First-principles data

Within hybrid DFT (HSE06), an antimony-for-tellurium substitution (SbTe) (next to 1 Ag, 1 Cu and 2 In) in Ag3CuIn4Te8 (silver copper indium telluride) (space group P-4) (site fraction 1/16) is found to have a computed widest gap near the Fermi level of 0.688 eV and a computed gap between filled and empty levels of 0.000 eV.

B4PAs2Sb (space group R3m) was studied in BEEF-vdW, where its computed widest gap near the Fermi level equals 0.674 eV and its computed gap between filled and empty levels equals 0.674 eV.

Cd3Zn5Se8 (space group Pmm2) was studied in SG4, where its computed widest gap near the Fermi level equals 0.817 eV and its computed gap between filled and empty levels equals 0.817 eV.

A phosphorus-for-sulfur substitution (PS) (next to 1 Ag, 1 Ge and 2 Rh) in AgRhGeS4 (space group Imma) (site fraction 1/16) was studied in hybrid DFT (HSE06), where its computed widest gap near the Fermi level equals 0.859 eV and its computed gap between filled and empty levels equals 0.000 eV.

A neutral tellurium-site vacancy (VTe) (site 4 of 6) in CsSiTe3 (space group Cc) (calculated in a cell of 40 atoms) was studied in DD-r²SCANH, where its computed widest gap near the Fermi level equals 2.115 eV and its computed gap between filled and empty levels equals 2.115 eV.

Ag substituting for Ca in CaAl2O4 (space group P21/m) (1 in 4) was studied in DFT-PBEsol, where its computed widest gap near the Fermi level equals 3.333 eV and its computed gap between filled and empty levels equals 0.400 eV.

A neutral tin antisite on the lead site (SnPb) in intermetallic Rb4Zn2PbSn (space group Amm2) (calculated in a cell of 32 atoms) was studied in SOGGA, where its computed widest gap near the Fermi level equals 0.291 eV and its computed gap between filled and empty levels equals 0.291 eV.

TiSiC2 (space group P-4m2) was studied in hybrid DFT (HSE06), where its computed widest gap near the Fermi level equals 1.639 eV and its computed gap between filled and empty levels equals 1.639 eV.

Within DFT-PBEsol, Cu3TaS3Te (space group R3m) is found to have a computed widest gap near the Fermi level of 1.527 eV and a computed gap between filled and empty levels of 1.527 eV.

In experiments on undoped Cu2ZnSiTe4 (stannite, I-42m), the band gap is 1.47 eV (300 K, direct). A boron-for-silicon substitution (BSi) in stannite-type Cu2ZnSiTe4 (site fraction 1/4) was studied in BEEF-vdW, where its computed widest gap near the Fermi level equals 0.311 eV and its computed gap between filled and empty levels equals 0.000 eV.

Experiment gives GeSe2 (amorphous) an optical gap of 2.1 eV (298 K). Within GW (G0W0 from r²SCAN), GeSe2 (space group I-42d) is found to have a computed widest gap near the Fermi level of 2.999 eV and a computed gap between filled and empty levels of 2.999 eV.

Within hybrid DFT (HSE06), AuBiO2 (gold bismuth oxide) (space group C2/m) is found to have a computed widest gap near the Fermi level of 1.955 eV and a computed gap between filled and empty levels of 1.955 eV.

Experiment gives undoped BaAl2S4 (cubic, Pa-3) a band gap of 4.1 eV. Within hybrid DFT (HSE06), a neutral Al vacancy (site 1 of 2) in BaAl2S4 (space group P4/nbm) (28-atom cell) is found to have a computed widest gap near the Fermi level of 1.817 eV, a computed gap between filled and empty levels of 1.024 eV, a net spin moment of the cell of 1 μB and a largest spin moment on one atom of 0.318 μB.

Within evGW@r²SCAN, Li3AlGa2O6 (lithium aluminum gallium oxide) (space group Cm) is found to have a computed widest gap near the Fermi level of 4.277 eV and a computed gap between filled and empty levels of 4.277 eV.

Within hybrid DFT (HSE06), Ba3CaSe4 (space group Cmmm) is found to have a computed widest gap near the Fermi level of 2.763 eV and a computed gap between filled and empty levels of 2.763 eV.

As measured, SrTaNO2 (perovskite, I4/mcm) has an optical gap of 2.1 eV (powder, from absorption onset wavelength, diffuse reflectance). SrTaNO2 (space group I4cm) was studied in DFT (r2SCAN), where its computed widest gap near the Fermi level equals 1.894 eV and its computed gap between filled and empty levels equals 1.894 eV.

Within hybrid DFT (HSE06), Se substituting for I in NaH4O2I (space group P-1) (1 in 6) is found to have a computed widest gap near the Fermi level of 2.388 eV, a computed gap between filled and empty levels of 1.737 eV, a net spin moment of the cell of 1 μB and a largest spin moment on one atom of 0.543 μB.

An arsenic-for-sulfur substitution (AsS) (site 2 of 3) in HgZn5S3Se3 (space group Pmm2) (site fraction 1/6) was studied in DFT (LDA), where its computed widest gap near the Fermi level equals 0.927 eV and its computed gap between filled and empty levels equals 0.000 eV.

Measurements on undoped SrBi2O6 (PbSb2O6 type, P-31m) find a band gap of 1.93 eV. Within rev-vdW-DF2, Nb substituting for Bi in SrBi2O6 (space group P-31m) (25% Nb) is found to have a computed widest gap near the Fermi level of 1.616 eV and a computed gap between filled and empty levels of 1.616 eV.

Experimentally, undoped SiO2 (P42/mnm) has an optical gap of 8.75 eV (single crystal, 290 K, optical absorption threshold). Within hybrid DFT (HSE06), an arsenic-for-silicon substitution (AsSi) in stishovite (silica) (site fraction 1/8) (remark: doubtful: a missing or small moment may come from starting with too little spin, or none) is found to have a computed widest gap near the Fermi level of 3.183 eV, a computed gap between filled and empty levels of 0.000 eV, a net spin moment of the cell of 0.000 μB and a largest spin moment on one atom of 0.000 μB.

A gallium-for-vanadium substitution (Ga_{V}) (site 4 of 4) in vanadium oxydifluoride (space group P1) (site fraction 1/12) was studied in HISS (remark: doubtful: the cells may differ in a second way, such as a distortion that only some of them made, so their differences needn't come from the stated change), where its computed widest gap near the Fermi level equals 2.457 eV and its computed gap between filled and empty levels equals 2.457 eV.

A neutral selenium-site vacancy (VSe) (site 3 of 4) in Cd5ZnSe4Te2 (space group Cm) (calculated in a cell of 36 atoms) was studied in DFT-PBEsol, where its computed widest gap near the Fermi level equals 0.884 eV and its computed gap between filled and empty levels equals 0.884 eV.

Measurements on BiNbO4 (P-1) find an optical gap of 3.36 eV (at an unstated temperature, by diffuse reflectance, on a polycrystal). Within hybrid DFT (HSE06), a platinum-for-bismuth substitution (PtBi) (7-fold site) in beta-bismuth niobate (dopant: Pt, 12.5%) is found to have a computed widest gap near the Fermi level of 2.033 eV, a computed gap between filled and empty levels of 1.757 eV, a net spin moment of the cell of 1 μB and a largest spin moment on one atom of 0.494 μB.

Within HSEsol, an arsenic-for-selenium substitution (AsSe) in a sheet of Ga4TeSeS2 (site fraction 1/4) is found to have a computed widest gap near the Fermi level of 1.392 eV, a computed gap between filled and empty levels of 0.745 eV, a net spin moment of the cell of 1 μB and a largest spin moment on one atom of 0.303 μB.